Simulation summary

| Crystal | Symmetry | experimental value | Theory | Plasma frequency [eV] | r.m.s. Fermi speed [×10⁵ m/s] | Product of resistivity and mean free path [×10⁻¹⁶ Ω m²] | Minimum plasma frequency [eV] | Largest principal value of ω_p [eV] | Resistivity–mean free path product along the best axis [×10⁻¹⁶ Ω m²] |
|---|---|---|---|---|---|---|---|---|---|
| Sr2NiSi3 | No. 69 | - | r2SCAN | 3.10 | 4.46 | 24.1 | 1.73 | 3.79 | 16.9 |
| Ti6NbMn2 | C2/m | - | r2SCAN | 2.98 | 2.21 | 13.5 | 1.96 | 4.03 | 8.03 |
| AlB2-type MgB2 | P6/mmm | plasma energy = 6.3 eV (roughly, along c, from the spectral weight below 1.7 eV, at room temperature, by ellipsometry and reflectivity, on a single crystal) | r2SCAN | 7.11 | 9.21 | 9.29 | 6.74 | 7.29 | 8.57 |
| Ti5P3 | No. 62 | - | r2SCAN | 1.86 | 1.88 | 28.1 | 1.66 | 1.98 | 23.5 |
| Ca6Au5As | Immm | - | r2SCAN | 3.73 | 5.50 | 21.1 | 2.84 | 4.35 | 16.7 |
| VNi3Pt6 | P21/m | - | r2SCAN | 3.27 | 2.64 | 15.1 | 3.06 | 3.57 | 13.0 |
| Pd3Bi2Sb2 | No. 12 | - | r2SCAN | 4.93 | 7.02 | 15.2 | 4.56 | 5.19 | 13.4 |
| LaSc3Al8 | No. 160 | - | r2SCAN | 3.10 | 3.49 | 19.4 | 2.68 | 3.29 | 17.4 |
| ordered Ca4Sb2.5P0.5 | No. 82 | - | r²SCAN+rVV10 | 1.91 | 2.45 | 37.5 | 1.82 | 1.96 | 34.9 |
| LaAuSi3 | No. 10 | - | r2SCAN | 2.66 | 4.77 | 36.6 | 1.79 | 3.26 | 24.3 |
| Y6CoPd2 | No. 14 | - | r2SCAN | 1.82 | 1.96 | 31.1 | 1.76 | 1.88 | 28.2 |
| SrLa2Se3 | P-3m1 | - | r²SCAN+rVV10 | 2.85 | 4.75 | 30.4 | 1.49 | 3.33 | 22.7 |
| ReAl6 | Cmcm | - | r2SCAN | 3.20 | 5.63 | 29.0 | 2.44 | 3.58 | 22.0 |
| Sc3Au4Zn2 | No. 38 | - | r2SCAN | 3.40 | 3.41 | 16.6 | 2.67 | 4.10 | 10.6 |
| La2Rh2Zn | Immm | - | r2SCAN | 4.08 | 4.26 | 13.7 | 3.74 | 4.68 | 10.5 |
| YPd3Ga2 | No. 194 | - | r2SCAN | 5.22 | 6.67 | 12.8 | 4.47 | 5.56 | 11.3 |